## VReF6 [R-3]
PBE results
calculated band gap Eg: 0.61 eV

## Cs2K2Ni3F10 [I4/mmm]
r²SCAN+U results
calculated band gap Eg: 4.68 eV

## Pb2InCl5 [Amm2]
HSEsol results
calculated band gap Eg: 2.53 eV

## ThPdAsN [P4/nmm]
r2SCAN results
calculated band gap Eg: 0.00 eV

## ZrBe13 [Fm-3c]
r²SCAN+rVV10 results
calculated band gap Eg: 0.00 eV
observed: band gap = 0 eV (a metal, no gap)

## Ba2HfZrO6 [Fm-3m]
HSE06 results
calculated band gap Eg: 4.93 eV

## PbCd2O4 [Pbam]
HSE06 results
calculated band gap Eg: 1.15 eV
observed: PbCd2O4 (amorphous): optical gap = 1.8 eV

## La2SnSe4 [I-42d]
HSE06 results
calculated band gap Eg: 1.93 eV

## Ba3Sm4O9 [R3]
r2SCAN results
remark: 4f levels left out
calculated band gap Eg: 3.67 eV

## NaLiSe [Pnma]
HSE06 results
calculated band gap Eg: 3.50 eV

## CaB2S4 [I-4]
DD-RSH-CAM results
calculated band gap Eg: 5.06 eV

## BaMg2Br6 [P-31m]
HSE06 results
calculated band gap Eg: 5.64 eV

## ordered SiSb0.5As0.5 [R3m]
HSE06 results
calculated band gap Eg: 0.99 eV

## NaLaS2 [P63mc]
HSE06 results
calculated band gap Eg: 3.49 eV

## Cs3Bi2Br9 [P-3m1]
HSE06 results
calculated band gap Eg: 3.12 eV
observed: optical gap = 2.62 eV (powder, absorption edge)

## LiCuCoF6 [P42nm]
r2SCAN results
calculated band gap Eg: 0.32 eV

## SnSi2Br4 [P-3m1]
HSE06 results
calculated band gap Eg: 1.94 eV

## Pd4As2Se7 [P1]
r2SCAN results
calculated band gap Eg: 1.13 eV

## EuLuSb [I4/mmm]
r2SCAN results
calculated band gap Eg: 0.00 eV

## ordered Cs0.6K0.4Au [R-3m]
HSE06 results
calculated band gap Eg: 0.64 eV

## Be2CrO4F2 [P31m]
HSE06 results
calculated band gap Eg: 3.32 eV

## NaLiO [P4/nmm]
HSE06 results
calculated band gap Eg: 5.10 eV

## 3R-NbS2
HSE06 results
calculated band gap Eg: 0.00 eV
observed: NbS2 (phase not stated): band gap = 0 eV (a metal, no gap)

## K3OF [R3c]
r2SCAN results
calculated band gap Eg: 1.65 eV